C12H12CrO6 (R3): theory against experiment

Volume
- calculated, PET-OMAD-S+D3(BJ) (machine-learned potential): 9.764 Å³/atom
- calculated, HSE06+D3(BJ): 9.963 Å³/atom
- calculated, r2SCAN+rVV10: 9.5 Å³/atom
- calculated, r2SCAN+D3(BJ): 9.644 Å³/atom
- calculated, LDA: 8.989 Å³/atom
- calculated, rVV10: 9.642 Å³/atom
- lab: 10.30 Å³/atom (293 K, diffraction)

Lattice constant a
- calculated, r2SCAN+D3(BJ): 12.35 Å
- lab: 12.698 Å (293 K, diffraction)